Calculated properties

PBE+U run on Li4CrVO6 (space group C2/c) finished: enthalpy of formation = -2.41 eV per atom
DFT-PBE run on Ti₂HfN₃ (space group C2/m), +1.5% isotropic strain within the (001) plane finished: cell volume per atom = 10.6 Å3/atom
PBE+D3(BJ) run on WNbS₂Te₂ (space group P3m1), -1.5% strain applied along the [112̄0] axis finished: lattice constant a = 3.380 Å, lattice parameter c = 12.90 Å, mass density = 7.827 g/cm^3, mean nearest-neighbor separation = 2.536 Å, minimum distance from Te to its nearest neighbors = 2.717 Å, maximum first-shell bond length around tellurium = 2.785 Å
MACE-MPA-0+D3(BJ) (machine-learned potential) run on BiTl₃Cl₆ (space group Fm3̄m) finished: lowest zone-center optical phonon frequency (negative if imaginary) = -75.44 cm^-1
revTPSS run on theta-TaN (space group P-6m2) finished: cell volume per atom = 10.8 Å3/atom [experiment: volume = 10.78 Å³/atom (diffraction)]
MS2 run on HfSiO₄ (space group F4̄3m) finished: theoretical energy gap = 5.12 eV [experiment: HfSiO4 (amorphous): band gap = 6.0 eV]
rVV10 run on SnZrBa₂O₆ (space group Fm3̄m), pressurized to 6 GPa finished: cell volume per atom = 14.4 Å3/atom
HSE06@PBE run on Zn₄Cd₂PbSnTe₈ (space group Pm), +2.4% isotropic strain within the (010) plane finished: theoretical minimum direct band gap = 1.861 eV
mBJ run on TiSnBa₂O₆ (space group P4/mmm) finished: theoretical minimum direct band gap = 3.010 eV
DFT-PBE run on perovskite MgGeO₃ (space group Pnma), uniaxial ε_[001] = +3%, ε⊥ = 0 finished: theoretical energy gap = 2.81 eV [experiment: unstrained MgGeO3 (Pbca): optical gap = 5.68 eV (polycrystal, 295 K, diffuse reflectance)]
DFT (LDA) run on Au₂P₃ (space group C2/m) finished: cell volume per atom = 18.1 Å3/atom [experiment: volume = 18.77 Å³/atom (diffraction)]
DFT-PBEsol run on TiO₂ (space group Fm3̄m), constrained to the ZrO₂ lattice finished: theoretical energy gap = 0.90 eV [experiment: unstrained TiO2 (phase not stated): band gap = 3.1 eV (298 K)]
DFT-PBEsol run on La3FeAl2O9 (space group Cmmm), +3% biaxial strain in the (001) plane finished: DOS within ~0.4 eV of EF = 0.169 states/eV per atom, spin polarization near EF = -47.44 %, largest local magnetic moment (spin contribution) = 3.206 μ_B, direction-averaged in-plane stress σip (positive for tension) = 7.081 GPa
rev-vdW-DF2 run on InB₃N₄ (space group C2/m) finished: cell volume per atom = 10.6 Å3/atom
DFT-PBEsol run on NiTi₃Si₄ (space group Pm) finished: minimum distance from Ni to its nearest neighbors = 2.273 Å, maximum first-shell bond length around nickel = 2.855 Å
PBE+D3(BJ) run on HfSn3S7Se (space group Pm), +2% uniaxial strain along [100] finished: cell volume per atom = 23.0 Å3/atom
PBE+D3 run on Ga6PSb5 (space group Cm) finished: cell volume per atom = 28.1 Å3/atom
PBE0@PBE run on wurtzite SiC, +1.2% isotropic strain within the (101̄0) plane finished: theoretical energy gap = 3.73 eV [experiment: unstrained SiC (2H, P63mc): band gap = 3.2 eV]
DFT-PBE run on Al₂GaNSb₂ (space group P3m1) finished: mass density = 4.567 g/cm^3, mean nearest-neighbor separation = 2.333 Å, lattice constant a = 3.976 Å, lattice parameter c = 10.12 Å, mean bond length between the Sb site and its 4 nearest neighbours = 2.614 Å
GFN1-xTB (tight binding) run on ordered Sn₀.₅Ge₀.₅ (space group R3̄m), -3% isotropic strain within the (112̄0) plane finished: strain-induced change in total energy = 8.893 meV per atom, direction-averaged in-plane stress σip (positive for tension) = -1.632 GPa
MEAM (force field) run on Ni3Al4 (space group R-3m), +4.5% shear strain between [0001] and [1-100] finished: strain-induced change in total energy = 5.351 meV per atom, stress in shear = 2.750 GPa
PBE+D3 run on SnSi₅C₆ (space group P3m1), (0001) in-plane biaxial strain of -2.4%, no out-of-plane cell relaxation finished: theoretical minimum direct band gap = 2.294 eV
MACE-MPA-0 (machine-learned potential) run on ordered Sn₀.₂Si₀.₃Ge₀.₅ (space group I4̄m2), +2.4% isotropic strain within the (001) plane finished: cell volume per atom = 24.8 Å3/atom
DFT (LDA) run on SnTiSe₄ (space group P2/m) finished: cell volume per atom = 22.7 Å3/atom
DFT-PBE run on ScHfCu2 (space group Pm) finished: DOS within ~0.2 eV of EF = 0.701 states/eV per atom, ⟨vF⟩ = 2.409 10⁵ m/s
DFT-PBE run on ordered Sn₀.₂₅Ge₀.₅Si₀.₂₅O₂ (space group Immm) finished: hole effective mass (harmonic mean over directions) = 1.443 mₑ
DFT (LDA) run on Ge₂In₂STe₄ (space group Cm) finished: cell volume per atom = 27.0 Å3/atom
PET-OMat-S (machine-learned potential) run on MnVC2 (space group Amm2) finished: lowest zone-center optical phonon frequency (negative if imaginary) = 180.2 cm^-1
DFT-PBEsol run on MgTe₃ (space group P4̄2₁m) finished: enthalpy of formation = -0.23 eV per atom
PW91 run on ordered Mg₀.₅Zn₀.₅SiAs₂ (space group I4̄), -2.4% strain applied along the [110] axis finished: hole effective mass (harmonic mean over directions) = 0.198 mₑ
DFT (r2SCAN) run on Zn₂As₂O₇ (space group C2/m), +1% isotropic strain within the (010) plane finished: maximum first-shell bond length around oxygen = 1.721 Å, strain perpendicular to the (010) plane = -1.139 %
PET-OMat-S (machine-learned potential) run on NiHfGe (space group F4̄3m) finished: cell volume per atom = 16.7 Å3/atom